First-principles data

With HSE06, we obtain for MnZnS2 in P3m1 (spins alternating (0001) planes) a largest spin moment on one atom of 4.484 μB.
Calculations on Cl6CsNiRh in P-31m (sheared by +4.5% between the [11-20] and [1-100] axes) with GGA-PBEsol yield a largest spin moment on one atom of 1.220 μB, an energy relative to the unstrained cell of 1.258 meV/atom and a shear stress of 0.412 GPa.
Calculations on Cu2MnSnS4 in Aem2 with HSE06 yield a largest spin moment on one atom of 4.403 μB. Measurements on Cu2MnSnS4 (I-42m) find an ordered moment of 4.28 μB (single crystal, for Mn, 2 K, single-crystal neutron diffraction).
With r²SCAN, we obtain for SrAgCoF6 in Cc a largest spin moment on one atom of 3.210 μB.
With HSE06, we obtain for Co2O4PdSi in Fmm2 (+1.5% biaxial strain parallel to (001)) a largest spin moment on one atom of 2.639 μB.
With HSE12s, we obtain for MnSe4Si in C2/m (+0.5% biaxial strain parallel to (100)) a largest spin moment on one atom of 4.021 μB.
Calculations on Cr2HfN2Ti in Pm with HSE06 (remark: doubtful) yield a largest spin moment on one atom of 1.989 μB.
With TASK, we obtain for H4MnAs3NS6 in R3 a largest spin moment on one atom of 4.554 μB.
With BLYP, we obtain for MnNaO6Si2 pyroxene (ferromagnetic (001) planes stacked antiferromagnetically) a largest spin moment on one atom of 3.152 μB.
Calculations on CoCr2O6Sn in R3 with r²SCAN yield a largest spin moment on one atom of 2.900 μB.
With r2SCAN-L, we obtain for ErFO in Cmme a largest spin moment on one atom of 2.883 μB.
With mTASK, we obtain for CrNbO6Sr2 in C2/m (ferromagnetic (110) planes stacked antiferromagnetically) a largest spin moment on one atom of 2.972 μB.
With PBEsol+SOC, we obtain for I6K2Mn in Fm-3m a largest spin moment on one atom of 3.359 μB and a largest orbital moment on one atom, in size of 0.095 μB.
With SOGGA, we obtain for double perovskite CoFeLa2O6 in R-3 a largest spin moment on one atom of 3.534 μB and a median energy of the optical transitions of 1.182 eV.
With r2SCANh, we obtain for Ca2MnO6Sb in C2/m (sheared by +1.2% between the [001] and [010] axes) (remark: not the ground state) a largest spin moment on one atom of 3.470 μB.
With r²SCAN, we obtain for VS2 in Pa-3 (spins parallel) a largest spin moment on one atom of 2.280 μB.
With HSE06+D3(BJ), we obtain for Se4Te2VW2 in P3m1 a largest spin moment on one atom of 1.290 μB.
Calculations on Cl2MnO2Sn2 in C2/m (up-up-down magnetic order) with r2SCAN+rVV10 yield a largest spin moment on one atom of 4.487 μB and an energy relative to the parallel start of -8.274 meV per Mn atom.
With r²SCAN, we obtain for HgMn6Se7 in I-4m2 a largest spin moment on one atom of 4.494 μB.
With LDA+U, we obtain for CoCs5O2Se in P4/mmm a largest spin moment on one atom of 1.794 μB.
With GGA-PBEsol, we obtain for CdMnSSe in Pmm2 (spins alternating (010) planes) a largest spin moment on one atom of 4.084 μB and an energy relative to the ferromagnetic start of -191.9 meV per Mn atom.
Calculations on CaTiF5 in C2/c with PBEsol+SOC yield a largest spin moment on one atom of 0.889 μB and a largest orbital moment on one atom, in size of 0.035 μB.
Calculations on O in P42/mnm (at 3 GPa) with HSE06+D3 yield a largest spin moment on one atom of 0.830 μB.
With HSE06, we obtain for Ba6Ni5O15 in R32 a largest spin moment on one atom of 1.729 μB.